First-principles data

PBE+D3(BJ) gives cubic Cs2CdPbBr6 (cesium cadmium lead bromide) (Fm-3m) (biaxially strained by -2% in the (001) plane) a hole effective mass (harmonic mean over directions) of 0.496 mₑ, a ΔE vs. the undeformed cell of 5.535 meV/atom and a mean in-plane stress (negative in compression) of -1.234 GPa. DFT-PBE predicts that orthorhombic Hf2NbVSi4 (hafnium niobium vanadium silicide) (Pmmm) has a formation enthalpy of -0.34 eV/atom. PET-OMAD-S (machine-learned potential) gives Sc2InAlN4 (P4/mmm) (on the lattice of Sc2GaAlN4) a B0 of 247 GPa. PET-OMat-S (machine-learned potential) gives rhombohedral ordered In0.5Al0.5N (R-3m) an atomic volume of 10.7 A^3/atom. DFT-PBE gives monoclinic LuVMo2 intermetallic (P2/m) (keeping the ScVMo2 lattice) an electronic DOS in a window of about ±0.2 eV centered on the Fermi energy of 0.995 states/eV per atom and an average Fermi velocity of 3.839 10⁵ m/s. Experimentally, Sm2O2Te (I4/mmm) has a volume of 20.23 Å³/atom (diffraction). DFT (r2SCAN) gives tetragonal Sm2O2Te (I4/mmm) an atomic volume of 20.9 A^3/atom. DFT-PBE gives orthorhombic Rb3NiSb4 (rubidium nickel antimonide) (Cmcm) a maximum atom-resolved spin moment of 0.000 μ_B. DFT (r2SCAN) predicts that orthorhombic BaSi6N8 (Imm2) has a longest Si bond length in the first coordination shell of 1.765 Å. DFT-PBEsol gives triclinic ScTaO4 (scandium tantalum oxide) (P-1) (+1% [100] uniaxial strain) a calculated VBM–CBM gap of 3.38 eV. PET-OMat-S (machine-learned potential) gives tetragonal ordered Hf0.2Ti0.8N (I4/m) (-1.6% [100] uniaxial strain) a ΔE vs. the undeformed cell of 3.484 meV/atom and a uniaxial stress σ (positive in tension) of -7.023 GPa. SevenNet-l3i5 (machine-learned potential) gives tetragonal CoPtNi6 intermetallic (P4/mmm) a wavenumber of the lowest-lying optical phonon at the Brillouin zone centre (negative if imaginary) of 107.0 cm^-1. MACE-MPA-0 (machine-learned potential) predicts that CoNi4Si10 (C2/m) (-0.5% biaxial strain in the (001) plane) has a ΔE vs. the undeformed cell of 0.472 meV/atom and a mean in-plane stress (negative in compression) of -1.137 GPa. When unstrained K2GeF6 (P-3m1) is measured, the volume is 14.13 Å³/atom (diffraction). DFT-PBEsol predicts that trigonal K2GeF6 (+0.5% [0001] uniaxial strain) has an atomic volume of 14.2 A^3/atom. When Sr2ZnWO6 (Fm-3m) at ambient pressure is measured, the volume is 12.59 Å³/atom (diffraction). DFT-PBE gives Sr2ZnWO6 (Fm-3m) (at 4 GPa) an atomic volume of 12.7 A^3/atom. DFT-PBEsol gives orthorhombic Al3TaLaCa3O12 (Amm2) a formation enthalpy of -3.09 eV/atom. DFT-PBEsol gives rhombohedral Ga4Al3Sb7 (gallium aluminum antimonide) (R3m) a formation enthalpy of -0.11 eV/atom. When CrSe2 (1H (trigonal prismatic) monolayer, P63/mmc) is measured, the band gap is 0.75 eV (monolayer, film, nanostructure, scanning tunneling spectroscopy). PBE0 predicts that 2H-CrSe2 (biaxially strained by +2% in the (0001) plane) has a calculated VBM–CBM gap of 1.55 eV. DFT-PBEsol predicts that monoclinic ordered AlAs0.875Sb0.125 (Pm) has a polycrystalline longitudinal sound velocity of 5.578 km s⁻¹, a S-wave velocity of the polycrystalline material of 3.101 km s⁻¹ and a Debye temperature derived from elastic moduli of 358.2 K. DFT-PBE gives cubic ordered Ge0.5Si0.5O2 (F-43m) an electron effective mass m* of 0.48 mₑ. In the lab, HfO2 (monoclinic, P21/c) shows a highest zone-centre phonon of 774 cm⁻¹ (highest Raman-active mode, Raman spectroscopy). DFT (r2SCAN) gives tetragonal HfO2 (hafnium oxide) (P4_2/nmc) (remark: without LO-TO splitting) a top zone-centre optical mode of 687 cm^-1. Measurements on SiC (3C, F-43m) find a Debye temperature of 1200 K. DFT-PBE predicts that 2H-SiC (P63mc) has a Debye temperature derived from elastic moduli of 1143 K. DFT-PBEsol predicts that trigonal ZnMgAsI (P3m1) has a calculated VBM–CBM gap of 0.38 eV. DFT (r2SCAN) predicts that Sr2OSe (R-3m) has an electron effective mass m* of 0.46 mₑ. LAK gives SrHfP2 (R-3m) (at 0.5 GPa) an electronic DOS in a window of about ±0.2 eV centered on the Fermi energy of 0.079 states/eV per atom. DFT-PBE predicts that tetragonal SrHfZn2 intermetallic (P4/mmm) (+2% [001] uniaxial strain) has a mean lateral strain ε_lat of -0.722 %. DFT-PBE gives cubic RuCoAl2 intermetallic (Fm-3m) a formation enthalpy of -0.64 eV/atom. MACE-MPA-0 (machine-learned potential) gives Pb2SbTaO6 (P4/mmm) (remark: without LO-TO splitting) a top zone-centre optical mode of 672 cm^-1. DFT-PBEsol gives tetragonal La2FeAlO6 (lanthanum iron aluminum oxide) (P4/mmm) an atomic volume of 10.9 A^3/atom. rSCAN gives monoclinic Sb6Se2Te7 (C2/m) a calculated minimum vertical band gap of 0.327 eV. SevenNet-l3i5+D3(BJ) (machine-learned potential) predicts that trigonal Cu2InAlO4 (copper indium aluminum oxide) (P-3m1) (keeping the Cu2GaAlO4 lattice) has a wavenumber of the lowest-lying optical phonon at the Brillouin zone centre (negative if imaginary) of 21.65 cm^-1. DFT-PBE gives a 2D sheet of VReS4 (vanadium rhenium sulfide) (uniaxial ε = +4.5% along the shortest lattice translation) an electron affinity χ of 4.81 eV. DFT-PBEsol predicts that cubic TaTi3C4 (tantalum titanium carbide) (P-43m) has an electronic DOS in a window of about ±0.2 eV centered on the Fermi energy of 0.363 states/eV per atom.